Calculated properties

With r²SCAN, we obtain for LiBa2Au (Amm2) a volume per atom of 37.1 Å^3/atom.

With HSE06, we obtain for SrRa$_{2}$F$_{6}$ (No. 189) a static ε$_{r}$ of 11.7.

With phonons alone in r2SCAN, at 300 K, we obtain for BeNi$_{3}$H (No. 123) an electron MFP at 300 K from r²SCAN of 15.3 nm.

With HSE06, we obtain for KYCO$_{3}$F$_{2}$ (No. 160) a theoretical band gap E$_{g}$ of 7.54 eV.

With rev-vdW-DF2, we obtain for Lu2AsBr2 (P-3m1, No. 164) a heat of formation of -1.62 eV/atom.

With r²SCAN, we obtain for double perovskite BiLuBa$_{2}$O$_{6}$ an incompressibility of 133 GPa.

Calculations on HfZrN2 (R-3m) (compare: structure) with RPBE against the same structure yield a RPBE energy above the lower-energy polymorph in the attempt's report of 33 meV/atom.

In the lab, Al3La (P63/mmc) shows a density of 4.12 g/cm³ (X-ray density). Calculations on Ni3Sn-type Al$_{3}$La with r²SCAN yield a calculated density of 4.07 g/cm3, an energy above the convex hull of competing phases of -29 meV/atom, a cohesive energy (E$_{coh}$) of 4.16 eV/atom and a density of states at the Fermi level of 0.34 per eV per atom.

With PBE, we obtain for MgScGe (No. 62) (wavelength: 633, thickness: 10) a metric chroma (C*) of 2, a solar absorptance of a flat surface of 47 %, a T$_{vis}$ (10 nm film) of 21 % and a hyperbolic bandwidth of 0.00 eV.

With a calculation of effective masses (r2SCAN on HSE06's structure, without spin-orbit coupling), we obtain for CuLa$_{4}$LiO$_{8}$ (No. 65) an averaged hole mass from the r2SCAN meta-GGA of 2.15 m_e, an electron density-of-states effective mass of 5.54 m_e, an electron effective mass in the lightest direction of 1.96 m_e, an energy separation to the next conduction band at the CBM of 3.37 eV, a hole density-of-states effective mass of 4.80 m_e and an effective hole mass m$_{h}$* along the direction of smallest mass of 0.88 m_e.

With derived from perturbation theory for the dielectric response (r2SCAN), we obtain for Bi$_{2}$PbPo$_{2}$S$_{2}$ (No. 166) a maximum principal refractive index n$_{max}$ of 4.71 and a mean Born effective charge Z* of lead of 5.06 e.

With r²SCAN, we obtain for KOCN (Ima2) (gap: HSE06, wavelength: 589, thickness: 500) a theoretical Kane energy E$_{P}$ of the lowest direct interband transition of 0.04 eV.

Calculations on Na2ZnTiSe4 (I-42m) (no spin) with r2SCAN+rVV10 yield a calculated density of 4.35 g/cm3 and a cohesive energy (E$_{coh}$) of 3.60 eV/atom.

Calculations on Sc$_{2}$B$_{3}$ (No. 166) with r²SCAN yield a heat of formation of -0.80 eV/atom.

Calculations on PbZn2PI3 (Pm, No. 6) with HSE06 yield a theoretical minimum direct band gap of 2.67 eV.

With r²SCAN, we obtain for Fe$_{2}$Sr$_{2}$LiN$_{3}$ (No. 15) a heat of formation of -0.70 eV/atom.

With Boltzmann equation in r2SCAN, we obtain for Be3WN4 (Pmn21) (temperature: 300) a Tr(κ$_{L}$)/3 (r2SCAN, T = 300 K) of 29.8 W/m-K, a smallest eigenvalue of the κ$_{L}$ tensor at 300 K (r2SCAN-BTE) of 25.68 W/m-K, a ratio of κ$_{L}$ in the most conductive direction to that in the least conductive at 300 K (Boltzmann transport, r²SCAN) of 1.25, a mean fractional phonon linewidth at T = 300 K from r²SCAN Boltzmann transport calculations of 0.6 % and a r2SCAN BTE coherent share of κ$_{lat}$ at 300 K of 1 %.

Calculations on K2SnAs2 (Ibam) (temperature: 300) with Boltzmann equation in PET-MAD, on a structure that the potential relaxed and DFT didn't yield a κ$_{C}$/(κ$_{P}$ + κ$_{C}$) at 300 K (phonon BTE, ML potential) of 21 %, a four-phonon scattering fraction for heat-carrying phonons at 300 K (BTE, MLIP) of 23 % and a thermal-conductivity-weighted median phonon mean free path at 300 K from the BTE with a machine-learning interatomic potential of 6.9 nm.

Calculations on PdMg$_{6}$ (No. 139) with r2SCAN, from the optical spectrum yield a Drude plasma frequency of 6.91 eV.

Calculations on FeLuB$_{2}$ (No. 62) with PBE yield a net magnetic moment μ of 0.24 μB/atom.

Calculations on BiPb$_{3}$AuAg (No. 5) with r²SCAN yield a volume per atom of 26.4 Å^3/atom.

With r²SCAN, we obtain for InReTi$_{2}$ (No. 225) a theoretical band gap E$_{g}$ of 0.00 eV.

With r²SCAN, we obtain for CaAg2S2 (P-3m1) a calculated density of 5.13 g/cm3 and an energy above the convex hull of competing phases of 22 meV/atom.

Calculations on LaBa$_{2}$N$_{2}$H (No. 164) with HSE06 yield a theoretical minimum direct band gap of 1.75 eV, a calculated density of 5.67 g/cm3 and an energy above the convex hull of competing phases of 28 meV/atom.

With r²SCAN, we obtain for Na2TlBi (Fm-3m) a static ε$_{r}$ of 351.9.

With HSE06, we obtain for ScOBr (No. 59) a theoretical band gap E$_{g}$ of 4.79 eV.

Calculations on Th$_{2}$GeN$_{2}$Se$_{2}$ (No. 166) with r2SCAN+rVV10 yield a calculated density of 8.22 g/cm3 and a cohesive energy (E$_{coh}$) of 6.16 eV/atom.

Calculations on In$_{2}$ZnSe$_{4}$ (No. 160) with r2SCAN+rVV10 yield an average electron effective mass of 0.11 m_e.

In experiments on SbSeI (Pnma), the volume is 31.15 Å³/atom (diffraction). With rev-vdW-DF2, we obtain for SbSeI (Pnma) a volume per atom of 31.9 Å^3/atom.

Calculations on Hg2O (C2/c) (temperature: 600, doping: 20) with r²SCAN yield a conductivity effective mass at an electron concentration of 10²⁰ cm⁻³ and 600 K of 0.35 m_e, an n-type Fermi surface complexity factor N$_{v}$*K* at 10²⁰ cm⁻³ and 600 K of 1.2, a (S²σ)_max for electron doping along the highest-PF axis (CRTA, τ = 10 fs, T = 600 K) of 14.0 μW/(cm K²), a hole conductivity effective mass m*$_{c}$ (p = 10²⁰ cm⁻³, T = 600 K) of 0.52 m_e, a complexity factor (p-type, 10²⁰ carriers/cm³, 600 K) of 4.8 and a peak thermoelectric power factor (PF) for holes along the most favourable axis at 600 K with a constant relaxation time of 10 fs of 72.1 μW/(cm K²).

Calculations on BeHf$_{2}$SiTe (No. 187) with r²SCAN yield a phonon-limited resistivity at 300 K along the most conductive direction (r2SCAN) of 19.11 μΩ-cm, a resistivity anisotropy ρ$_{max}$/ρ$_{min}$ (r2SCAN) of 1.1, a phonon-limited resistivity at 77 K from the Ziman formula (r2SCAN) of 2.93 μΩ-cm, a temperature coefficient of resistivity (TCR) due to electron-phonon scattering at 300 K of 0.39 % per K, a Drude momentum relaxation time at T = 300 K calculated with r²SCAN of 31.4 fs and a r2SCAN plasma frequency of 2.81 eV.

With G₀W₀@r2SCAN, we obtain for ZrSr$_{2}$GeO$_{6}$ (No. 87) a smallest direct quasiparticle gap from G0W0 on top of r2SCAN of 6.71 eV and a direct QP gap minus fundamental QP gap (G_0W_0 from r2SCAN) of 0.00 eV.